First-principles data

HSE06 hybrid DFT predicts that AgCuAl2Se2Te2 [C2, no. 5] has a volume of 26.2 Å³ per atom.
SOGGA11 gives Lu4Sb2BiAs [R-3m, no. 166] (1 + 1 superlattice) (remark: doubtful: it includes the strain energy of another functional's geometry) a formation energy of -1.31 eV per atom.
PBEsol+DMFT predicts that Co2PtNi3 [Amm2, no. 38] has a largest lasting moment of a d shell in the paramagnet of 1.298 μB, a largest instantaneous moment of a d shell of 1.775 μB and a mass enhancement of the quasiparticles of 2.598.
DFT (PBEsol) predicts that Ag2In [Cmcm] has a volume of 18.3 Å³ per atom.
PET-OMat-S (machine-learned potential) predicts that NbS [P-6m2, no. 187] has a volume of 15.8 Å³ per atom. Measurements on it find a volume of 15.55 Å³/atom (diffraction).
DFT (PBEsol) predicts that HfTi2AlN [Cmcm, no. 63] has a density of states within about 0.4 eV of the Fermi level of 0.564 states/eV per atom and a highest zone-centre vibration of the computed cell of 594.6 cm⁻¹.
r2SCAN meta-GGA gives ordered Ba0.5Sr0.5Mg3Ag2 [Pmma, no. 51] (2 + 2 superlattice) a volume of 24.7 Å³ per atom.
DFT (PBEsol) gives NaLiB2C2 [P-6m2] (2 + 2 superlattice) a volume of 8.5 Å³ per atom.
HSE06 hybrid DFT gives CaPb2Se3 [Immm, no. 71] a volume of 28.5 Å³ per atom.
DFT (PBEsol) predicts that WPd2Au [R-3m, no. 166] has a computed band gap of 0.00 eV.
DFT-LDA predicts that Pd3CuIn [C2/c, no. 15] (remark: doubtful: it includes the strain energy of another functional's geometry) has a formation energy of -0.31 eV per atom.
r2SCAN meta-GGA predicts that CdSSe2 [C2/m] has a density of 5.430 g/cm³, a mean distance to the nearest neighbour of 2.572 Å, a lattice constant a of 7.565 Å, a lattice constant b of 3.679 Å, a lattice constant c of 7.603 Å and a β of the conventional cell of 119.1 °.